Simulation summary

When Ti2VSi2Ge (Cmmm) is calculated with PBEsol, the calculated band-gap energy is 0.00 eV. We ran r²SCAN on Ga2Al2P3As (P3m1) and found that its softest optical mode frequency at q = 0 (negative if unstable) is 59.68 cm^-1. When RbScZnBr6 (P312, trigonal) is calculated with HSE06+BSE, the ground-state direct-exciton binding energy is 1.294 eV, the energy of the first bright exciton is 2.993 eV and the BSE refractive index at 589 nm is 2.025. We ran SOGGA on AlB2-type YSi2 (+1.6% uniaxial strain along [0001]) and found that its softest optical mode frequency at q = 0 (negative if unstable) is 136.2 cm^-1. When CsCl-type PdAl (+2.4% biaxial strain in the (001) plane) is calculated with EAM (force field) (remark: without LO-TO splitting), the highest phonon wavenumber at q = 0 (without LO–TO splitting) is 245 cm^-1. We ran TM on Sc2S (P-3m1, trigonal) (+1.2% uniaxial strain along [1-100]) and found that its volume is 20.6 Å³/atom. In experiments on unstrained BaCu2S2 (α, Pnma), the band gap is 2.3 eV. When BaCu2S2 (I41/amd, tetragonal) (-3% biaxial strain in the (001) plane, other dimensions held) is calculated with PBEsol, the calculated band-gap energy is 1.27 eV. We ran LDA on Pt3Au2 (R-3m, rhombohedral) (+3% shear strain between [11-20] and [0001]) and found that its DOS within ~0.2 eV of E_F is 1.012 states/eV per atom. When FeB-type MnB (-2% biaxial strain in the (100) plane) is calculated with PET-OMat-S (machine-learned potential), the softest optical mode frequency at q = 0 (negative if unstable) is 219.8 cm^-1. When InSbSSe2 (P3m1, trigonal) is calculated with PBE0, the calculated E_g (direct) is 1.448 eV. When VMoF6 (R-3, rhombohedral) (+1.5% uniaxial strain along [11-20]) is calculated with HSE06, the volume is 14.2 Å³/atom. We ran HSE06 on MoCu3 (Pm-3m) (remark: not the ground state) and found that its magnetic moment is 0.75 Bohr magnetons per atom. We ran PET-MAD-S 1.6+D3(BJ) (machine-learned potential) on Li2GeSe3 (Imm2, orthorhombic) and found that its volume is 23.0 Å³/atom. When In5Ga2Sb3As4 (R3m, rhombohedral) (-1.2% uniaxial strain along [0001]) is calculated with CHGNet 0.3.0 (machine-learned potential), the strain energy per atom is 0.264 meV atom⁻¹ and the longitudinal stress in uniaxial tension (+) or compression (−) is -0.212 GPa. We ran PBEsol on RbHS (P21/m, monoclinic) and found that its static dielectric constant ε_0 is 7.1. We ran PET-OMAD-S (machine-learned potential) on Ti8Mo2NiPt (I4/mmm) (+1.5% biaxial strain in the (100) plane) and found that its strain energy per atom is 3.714 meV atom⁻¹ and its half-trace of the in-plane stress tensor (compression negative) is 2.536 GPa. When CoS (P63/mmc) (on the lattice of TaS) is calculated with HSE06 (remark: doubtful; without LO-TO splitting), the highest phonon wavenumber at q = 0 (without LO–TO splitting) is 288 cm^-1. When AlZn (Cm, monoclinic) is calculated with r²SCAN, the DOS within ~0.2 eV of E_F is 0.293 states/eV per atom, the orientationally averaged unscreened plasma frequency is 10.35 eV and the (ρλ)_avg over directions is 7.196 10⁻¹⁶ Ω m². When Ca2PtAu (Amm2) is calculated with r²SCAN, the electron-phonon coupling parameter is 0.151 and the mean free path of electrons at 300 K is 24.04 nm. We ran LDA on Pt4S3Se5 (P3m1, trigonal) (+3% biaxial strain in the (0001) plane) and found that its DOS within ~0.4 eV of E_F is 0.274 states/eV per atom. We ran HSE12s on Sr3PdAs4 (Immm, orthorhombic) (-1.2% biaxial strain in the (001) plane) and found that its strain energy per atom is 2.469 meV atom⁻¹ and its half-trace of the in-plane stress tensor (compression negative) is -1.224 GPa. When MgMnCo2 (P4/mmm, tetragonal) (-1.5% biaxial strain in the (001) plane) is calculated with r2SCAN+rVV10, the DOS within ~0.2 eV of E_F is 0.769 states/eV per atom, the mean carrier speed at the Fermi energy is 2.574 10⁵ m/s, the electron spin polarization in an energy window around E_F is 2.29 %, the highest spin moment of any atom is 2.509 μB, the strain energy per atom is 3.981 meV atom⁻¹ and the half-trace of the in-plane stress tensor (compression negative) is -3.625 GPa. When CaLaNi2Si4 (Amm2, orthorhombic) (at 2 GPa) is calculated with PET-MAD-S 1.6 (machine-learned potential), the volume is 17.0 Å³/atom. We ran r²SCAN on W8Pd (I4/mmm, tetragonal) and found that its second-order elastic constant C33 is 467.2 GPa, its second-order elastic constant C44 is 106.3 GPa, its Poisson's ratio ν_H in the Hill approximation is 0.345, its isotropic aggregate V_P is 4.856 km s⁻¹, its aggregate shear-wave velocity V_S is 2.363 km s⁻¹ and its Debye temperature from elastic constants is 314.4 K. When CrMo2Pt6Zn3 (Cmmm) is calculated with BLYP (remark: not the ground state), the DOS within ~0.4 eV of E_F is 0.572 states/eV per atom, the electron spin polarization in an energy window around E_F is 27.36 % and the highest spin moment of any atom is 2.737 μB. When VFeB2 (Amm2, orthorhombic) (at 10 GPa) is calculated with SOGGA11, the DOS within ~0.2 eV of E_F is 0.622 states/eV per atom, the mean carrier speed at the Fermi energy is 2.771 10⁵ m/s, the electron spin polarization in an energy window around E_F is -14.14 % and the highest spin moment of any atom is 1.496 μB. We ran r²SCAN on NiAs-type TiS (-2.4% biaxial strain in the (10-10) plane, other dimensions held) (remark: without LO-TO splitting) and found that its highest phonon wavenumber at q = 0 (without LO–TO splitting) is 383 cm^-1. When Zr2TaN3 (Immm) is calculated with LDA (remark: doubtful: it includes the strain energy of another functional's geometry), the formation energy is -2.14 eV per atom. When BaZrO3 (Pm-3m) is measured, the volume is 14.73 Å³/atom (diffraction). We ran OFR2 on cubic BaZrO3 (Pm-3m) and found that its volume is 14.7 Å³/atom. When In3Al2P2Sb3 (R3m, rhombohedral) (+1.5% biaxial strain in the (0001) plane) is calculated with r²SCAN, the strain energy per atom is 4.772 meV atom⁻¹ and the half-trace of the in-plane stress tensor (compression negative) is 1.719 GPa. We ran MACE-MPA-0 (machine-learned potential) on ScY2P (R-3m, rhombohedral) and found that its volume is 27.6 Å³/atom. When Ga4AlP5 (Imm2) is calculated with r²SCAN, the hole effective mass (harmonic mean over directions) is 0.253 m_0.